compound & symmetry & case & method & remark & result & experiment \\
\hline
β′-MgAg & - & - & r²SCAN & - & energy of formation -0.2 eV per atom & formation enthalpy = -36.9 kJ/mol (at 273 K, by solution calorimetry) \\
Zr2SnC MAX phase & - & - & optB88-vdW & - & elastic constant C33 237 GPa; elastic constant C44 90.0 GPa; elastic constant C66 79.4 GPa & - \\
hexagonal La2O2S & - & r2SCAN-optimized structure & DD-r2SCANH with spin-orbit coupling & - & calculated band gap 4.7 eV & - \\
Ta2AlC MAX phase & P63/mmc & - & vdW-DF-cx & the same as without the splitting, since it is a metal in vdW-DF-cx & highest phonon at Γ with LO-TO splitting 677 cm⁻¹ & - \\
Na2CdGe2Se6 & Cc, No. 9 & - & GGA-PBEsol & - & calculated band gap 1.4 eV & - \\
Ba3InS4Cl & I4/mcm, No. 140 & - & GGA-PBEsol & - & calculated least direct gap 2.86 eV & - \\
AuSe & C2/m, No. 12 & - & r2SCAN0 & - & calculated least direct gap 2.59 eV & - \\
CuNb3O8 & P21/c, No. 14 & - & PBE0 & - & energy of formation -2.5 eV per atom & - \\
YCu2 & Imma & - & vdW-DF3-opt2 & - & energy of formation -0.3 eV per atom & - \\
skutterudite CoP3 & - & - & GGA-PBE & - & isotropic shear modulus 117 GPa; isotropic Young's modulus 278 GPa; isotropic Poisson's ratio 0.191; elastic constant C11 316 GPa; elastic constant C12 66.8 GPa; elastic constant C13 66.8 GPa & - \\
GdPt & Pnma, No. 62 & - & PBE+D3 & - & spin moment of Gd 6.95 μB & - \\
B2 CsCl & - & - & HSE & - & TO phonon at Γ 80.2 cm⁻¹ & zone-centre TO phonon = 101 cm⁻¹ (CsCl type) \\